First-principles data

trigonal As1 I6 Mn1 Tl1 [P312, trigonal], (11-20) facet, 7.3 Å thick by GAM => largest local magnetic moment (spin contribution) 4.373 Bohr magnetons
triclinic Ni1 O2 Te1 [P1, triclinic] by DFT (r2SCAN) => largest local magnetic moment (spin contribution) 1.400 Bohr magnetons
orthorhombic Co1 Fe4 [Fmmm, orthorhombic], (001) facet, 9.9 Å thick by DFT-PBEsol => largest local magnetic moment (spin contribution) 2.551 Bohr magnetons
orthorhombic Co1 F3 Na1 [Cmcm, orthorhombic] by DFT (r2SCAN) => largest local magnetic moment (spin contribution) 2.685 Bohr magnetons; vs experiment: Co1 F3 Na1 (Pnma): ordered moment = 2.89 μB (for Co, 4 K, powder neutron diffraction)
Cr7Se8 [C2/m] by MN12-SX => largest local magnetic moment (spin contribution) 3.741 Bohr magnetons
cubic C6 N6 Ni1 Pt1 [Fm-3m, cubic] by MGGAC => largest local magnetic moment (spin contribution) 1.732 Bohr magnetons
MnGa2O4 [C2/m], (110) surface, 14.3 Å film by DFT-PBEsol (remark: not the ground state) => largest local magnetic moment (spin contribution) 4.245 Bohr magnetons
BaSr2Fe2O6 [I4/mmm], (101) surface, 7.6 Å film by DFT (r2SCAN) (remark: not the ground state) => largest local magnetic moment (spin contribution) 3.844 Bohr magnetons
trigonal Mn2 O6 Ti1 [P-31m, trigonal], (10-10) facet, 8.3 Å thick by hybrid DFT (HSE06) (remark: not the ground state) => largest local magnetic moment (spin contribution) 2.641 Bohr magnetons
tetragonal Ag1 Al2 Mn1 [P4/mmm, tetragonal], (110) facet, 5.9 Å thick by hybrid DFT (HSE06) => largest local magnetic moment (spin contribution) 4.046 Bohr magnetons
Cl2 Mn1 O2 Sn2, sheet by DFT (r2SCAN) => largest local magnetic moment (spin contribution) 4.316 Bohr magnetons
Rb2MnI6 [Fm-3m], (111) surface, 12.8 Å film by hybrid DFT (HSE06) => largest local magnetic moment (spin contribution) 3.997 Bohr magnetons
rhombohedral Ca1 O3 Sn1 [R-3, rhombohedral], iridium-on-tin substitution (Ir<sub>Sn</sub>), substituted fraction x = 1/8 by DFT (r2SCAN) (remark: doubtful: the run may have ended in a false, metastable or unconverged electronic or spin state) => largest local magnetic moment (spin contribution) 0.557 Bohr magnetons
monoclinic Ca2 Fe1 N2 [C2/m, monoclinic], (001) facet, 22.5 Å thick by DFT-PBEsol (remark: not the ground state) => largest local magnetic moment (spin contribution) 1.582 Bohr magnetons
tetragonal Cd1 Co1 O1 S1 [P4/nmm, tetragonal] by HISS => largest local magnetic moment (spin contribution) 2.522 Bohr magnetons
rhombohedral BiFeO<sub>3</sub> [R3c, rhombohedral] by PBEsol+SOC => largest local magnetic moment (spin contribution) 3.639 Bohr magnetons, magnitude of the largest atomic orbital magnetic moment 0.025 Bohr magnetons; vs experiment: ordered moment = 3.7 μB (perovskite, for Fe, neutron diffraction)
triclinic F2 O1 V1 [P1, triclinic] by DFT-PBEsol => largest local magnetic moment (spin contribution) 1.177 Bohr magnetons
LaFe2AlO6 [Imm2], (100) surface, 11.1 Å film by DFT (r2SCAN) => largest local magnetic moment (spin contribution) 3.976 Bohr magnetons
tetragonal B1 C4 N4 Rb1 [I4<sub>1</sub>/a, tetragonal], germanium-on-boron substitution (Ge<sub>B</sub>), substituted fraction x = 1/4 by DFT-PBEsol (remark: doubtful: the cell's symmetry or starting geometry may have kept it from a lower structure) => largest local magnetic moment (spin contribution) 0.068 Bohr magnetons
trigonal Mo3 Se1 Te7 V1 [P3m1, trigonal] by r2SCAN+rVV10 => largest local magnetic moment (spin contribution) 1.200 Bohr magnetons
TlFeBr3 [Pnma], (001) surface, 22.6 Å film by hybrid DFT (HSE06) => largest local magnetic moment (spin contribution) 3.684 Bohr magnetons
HfZrVS6 [P312], sheet, 1 layer by HISS (remark: doubtful: the cells may be in different spin or electronic states, so their differences needn't come from the stated change) => largest local magnetic moment (spin contribution) 1.090 Bohr magnetons
monoclinic Fe1 Nb1 O4 [C2/m, monoclinic] by DFT-PBEsol (remark: not the ground state) => largest local magnetic moment (spin contribution) 3.825 Bohr magnetons
orthorhombic N4 Ti2 V1 Zr1 [F222, orthorhombic], neutral missing vanadium atom (Va<sub>V</sub>), cell size N<sub>atoms</sub> = 32 by HSE03 => largest local magnetic moment (spin contribution) 1.877 Bohr magnetons
α-Cu<sub>3</sub>V<sub>2</sub>O<sub>8</sub> [P-1, triclinic], (001) facet, 18.2 Å thick by DFT (r2SCAN) => largest local magnetic moment (spin contribution) 0.694 Bohr magnetons
orthorhombic Cl4 Os1 [Cmmm, orthorhombic] by r2SCAN+D3(BJ) => largest local magnetic moment (spin contribution) 1.195 Bohr magnetons
trigonal ordered Sn<sub>0.4375</sub>Ge<sub>0.5625</sub> [P3m1, trigonal], neutral missing germanium atom (V<sub>Ge</sub>) (site 2 of 9), cell size N<sub>atoms</sub> = 48 by DFT (LDA) => largest local magnetic moment (spin contribution) 0.000 Bohr magnetons
tetragonal CePdAl<sub>3</sub>, neutral antisite aluminum on the cerium sublattice (Al<sub>Ce</sub>), cell size N<sub>atoms</sub> = 25 by DFT-PBEsol => largest local magnetic moment (spin contribution) 0.273 Bohr magnetons
glaserite-type Rb<sub>1.5</sub>Na<sub>0.5</sub>RuO<sub>4</sub> by r2SCAN+rVV10 => largest local magnetic moment (spin contribution) 0.903 Bohr magnetons
Zr3GeO8 [I-42m], Re substituting for Zr (4-fold site), 16.7% Re by optB86b-vdW (remark: doubtful: differences from other cells or methods may come from unequal k-meshes, smearings or other settings) => largest local magnetic moment (spin contribution) 2.304 Bohr magnetons
orthorhombic Li1 Rb2 S4 V1 [Fddd, orthorhombic], titanium-on-vanadium substitution (Ti<sub>V</sub>), substituted fraction x = 1/4 by HLE17 => largest local magnetic moment (spin contribution) 0.170 Bohr magnetons
NiWO4 [P2/c] by LDA+U (remark: not the ground state) => largest local magnetic moment (spin contribution) 1.767 Bohr magnetons; vs experiment: ordered moment = 2.25 μB (single crystal, for Ni, single-crystal neutron diffraction)